{"formula": "LaAuSb", "sg": "P3m1, no. 156", "xc": "PET-MAD-S 1.6 (machine-learned potential)", "volume [Å³ per atom]": 27.4, "measured": "LaAuSb (P63/mmc): volume 26.13 Å³/atom (295 K, diffraction)"}
{"formula": "Mg₂In₂O₅", "sg": "R3m, no. 160", "case": "+3% uniaxial strain along [0001], other dimensions held", "xc": "r2SCAN+D3(BJ)", "mean electronic relative permittivity": 3.688, "long-wavelength refractive index (mean over directions)": 1.920, "birefringence (extraordinary less ordinary index)": -0.053}
{"formula": "Lu2O3", "sg": "Pnma", "xc": "r2SCAN meta-GGA", "highest zone-centre vibration of the computed cell [cm⁻¹]": 627.6}
{"formula": "Mg₂Cd₂HgTe₅", "sg": "Imm2, no. 44", "xc": "r2SCAN+SOC", "volume [Å³ per atom]": 34.6}
{"formula": "TaVC", "sg": "P31m, no. 157", "xc": "r2SCAN meta-GGA", "density of states within about 0.2 eV of the Fermi level [states/eV per atom]": 0.421}
{"formula": "VNO2F6", "sg": "Cmmm", "case": "at 2 GPa", "xc": "r2SCAN+D3(BJ)", "remark": "without LO-TO splitting", "highest zone-center phonon frequency [cm⁻¹]": 2458}
{"formula": "zinc blende GeC", "sg": "F4̄3m, no. 216", "xc": "PET-OMAD-S+D3(BJ) (machine-learned potential)", "mean lattice thermal conductivity at 300 K [W/(m K)]": 283.7, "mean lattice thermal conductivity at 300 K with a single isotope of each element [W/(m K)]": 1018}
{"formula": "MoN", "sg": "P6₃/mmc, no. 194", "case": "+1.2% biaxial strain in the (11-20) plane", "xc": "HSE06 hybrid DFT", "lowest optical phonon at the zone centre (negative if imaginary) [cm⁻¹]": 113.5}
{"formula": "InGaAlBN₄", "sg": "I4̄, no. 82", "xc": "DFT (PBEsol)", "remark": "without LO-TO splitting", "highest zone-center phonon frequency [cm⁻¹]": 753}
{"formula": "Ga₄AsPSb₂", "sg": "I4̄, no. 82", "xc": "HSE06 hybrid DFT", "formation energy [eV per atom]": -0.34}
{"formula": "Hf₄ZnInN₂", "sg": "P6̄m2, no. 187", "xc": "HSE06 hybrid DFT", "formation energy [eV per atom]": -1.04}
{"formula": "Mg₅HgSe₄Te₂", "sg": "P3m1, no. 156", "xc": "DFT-LDA", "remark": "doubtful: it includes the strain energy of another functional's geometry", "formation energy [eV per atom]": -0.92}